{"formula": "Ti4SiC3", "sg": "R-3m, No. 166", "xc": "anisotropic Eliashberg theory in r2SCAN", "superconducting temperature by anisotropic Eliashberg theory in r2SCAN [K]": 0.0}
{"formula": "Au3PdSb4", "sg": "P-3m1, No. 164", "xc": "anisotropic Eliashberg theory in r2SCAN", "superconducting temperature by anisotropic Eliashberg theory in r2SCAN [K]": 1.2}
{"formula": "Zr2O", "sg": "Pnnm", "xc": "anisotropic Eliashberg theory in r2SCAN", "superconducting temperature by anisotropic Eliashberg theory in r2SCAN [K]": 0.0}
{"formula": "Tc2Sc", "sg": "Fd-3m, No. 227", "xc": "anisotropic Eliashberg theory in r2SCAN", "superconducting temperature by anisotropic Eliashberg theory in r2SCAN [K]": 14.0, "experimental value": "Tc2Sc (P63/mmc): superconducting temperature 10.9 K"}
{"formula": "Ti4N3", "sg": "C2/m, No. 12", "xc": "anisotropic Eliashberg theory in r2SCAN", "superconducting temperature by anisotropic Eliashberg theory in r2SCAN [K]": 0.9}
{"formula": "ScTbSe2", "sg": "R-3m, No. 166", "xc": "anisotropic Eliashberg theory in r2SCAN", "superconducting temperature by anisotropic Eliashberg theory in r2SCAN [K]": 6.2}
{"formula": "Sc5O4", "sg": "P-3m1, No. 164", "xc": "anisotropic Eliashberg theory in r2SCAN", "superconducting temperature by anisotropic Eliashberg theory in r2SCAN [K]": 12.3}
{"formula": "Al2Ni", "sg": "Fm-3m, No. 225", "xc": "anisotropic Eliashberg theory in r2SCAN", "superconducting temperature by anisotropic Eliashberg theory in r2SCAN [K]": 0.0}